First-principles data

compound & symmetry & experiment & functional & result \\
\hline
KCuZrSe3 & Cmcm & band gap = 0.9 eV (powder, diffuse reflectance) & HSE06 & calculated minimum direct band gap 1.00 eV \\
NaSr2SbS4 & Cm & - & HSE06 & calculated minimum direct band gap 1.98 eV \\
Li2PbGeS4 & I-42m & band gap = 2.41 eV & HSE06 & calculated minimum direct band gap 3.09 eV; calculated energy gap including spin-orbit interaction 2.19 eV \\
Hg3BeF4 & I-4 & - & HSE06 & calculated minimum direct band gap 3.18 eV \\
Na3PO2S2 & Fmm2 & - & HSE06 & calculated minimum direct band gap 5.10 eV \\
Sr2H2IBr & P4mm & - & HSE06 & calculated minimum direct band gap 4.63 eV \\
SnF2 & P4/nmm & - & HSE06 & calculated minimum direct band gap 4.46 eV \\
Lu2HgO2Cl4 & P-3m1 & - & HSE06 & calculated minimum direct band gap 3.91 eV \\
rhombohedral LaAlO3 & - & band gap = 5.6 eV (single crystal, optical measurement) & HSE06 & calculated minimum direct band gap 5.37 eV \\
Ca2BCF3 & P4/nbm & - & HSE06 & calculated minimum direct band gap 1.91 eV \\
TlCaBr3 & Cmcm & - & HSE06 & calculated minimum direct band gap 4.75 eV \\
RbMoO3F & P2/m & - & LDA & calculated minimum direct band gap 3.45 eV \\
RbCd(NO2)3 & R3 & - & r2SCAN & calculated minimum direct band gap 2.73 eV \\
hexagonal Y2O2S & P-3m1 & - & HSE06 & calculated minimum direct band gap 4.40 eV \\
Bi4Re2O13 & P-1 & - & r2SCAN+rVV10 & calculated minimum direct band gap 3.00 eV \\
Li2ThF6 & Fm-3m & - & HSE06 & calculated minimum direct band gap 7.64 eV; ρ 6.24 g/cc \\